Simulation summary

1. Na2Si2O5 (P4/mmm), -1% biaxial strain in the (100) plane: MACE-MPA-0+D3(BJ) (machine-learned potential) volume 10 Å³ per atom; vs experimental value: unstrained Na2Si2O5 (P21/c): volume 13.64 Å³/atom (diffraction)
2. Sn3CuAu2 (P6_3/mmc), -1.5% biaxial strain in the (0001) plane: GGA-PBEsol volume 21 Å³ per atom
3. RhMo (R-3m), +2% biaxial strain in the (0001) plane, other dimensions held: WC density of states within about 0.2 eV of the Fermi level 0.929 states/eV per atom, mean Fermi velocity 5.830 10⁵ m/s
4. zinc-blende tin carbide (F-43m): optB88-vdW Poisson's ratio (Hill average) 0.189, Vickers hardness (empirical estimate) 13.33 GPa, longitudinal speed of sound in a polycrystal 5.971 km/s, transverse speed of sound in a polycrystal 3.698 km/s, elastic Debye temperature 473.9 K
5. CoRuP3 (P-4c2): GGA-PBE volume 14 Å³ per atom
6. Al6CoRu3 (P3m1): r²SCAN (remark: doubtful: it includes the strain energy of another functional's geometry) formation energy -0.5 eV per atom
7. NiRuSi4 (R-3m): GGA-PBEsol lattice constant a 3.862 Å, lattice constant c 19.38 Å, density 5.416 g/cm³, mean distance to the nearest neighbour 2.352 Å, shortest distance from Ni to its first shell of neighbours 2.325 Å, longest distance from Ni to its first shell of neighbours 2.364 Å
8. magnesium silicon nitride (R-3m): SCAN (remark: doubtful: it includes the strain energy of another functional's geometry) energy relative to the Pna21 structure 288.1 meV/atom
9. Co2Nb (P6_3/mmc): WC density of states within about 0.4 eV of the Fermi level 1.491 states/eV per atom, spin polarisation near the Fermi level -3.17 %, largest spin moment on one atom 0.282 μB
10. CrInBr3 (P2_1/c), -1% biaxial strain in the (001) plane: rev-vdW-DF2 lattice constant a 4.083 Å, lattice constant b 14.64 Å, lattice constant c 9.393 Å, density 4.820 g/cm³, mean distance to the nearest neighbour 2.662 Å, shortest distance from Cr to its first shell of neighbours 2.503 Å
11. Co8Nb2TaTi (R3m), +1.5% biaxial strain in the (0001) plane: r²SCAN lattice constant a 4.770 Å, lattice constant c 22.80 Å, density 9.824 g/cm³, mean distance to the nearest neighbour 2.463 Å, shortest distance from Nb to its first shell of neighbours 2.673 Å, longest distance from Nb to its first shell of neighbours 2.965 Å
12. ordered MnTe0.75Se0.25 (Pm-3m): LDA (remark: not the ground state) density of states within about 0.2 eV of the Fermi level 0.842 states/eV per atom, spin polarisation near the Fermi level -49.96 %, largest spin moment on one atom 4.193 μB
13. cubic perovskite rubidium manganese fluoride: PBEsol+U largest spin moment on one atom 4.639 μB
14. Y3Sn6N11 (P4bm): GGA-PBEsol hole mass (harmonic mean over directions) 1.357 m_e
15. NaAgO (I4/mmm): SevenNet-0 (machine-learned potential) volume 18 Å³ per atom; vs experimental value: volume 17.43 Å³/atom (diffraction)
16. WMoO6 (Amm2), +3% uniaxial strain along [010], other dimensions held: GGA-PBE computed smallest direct gap 1.683 eV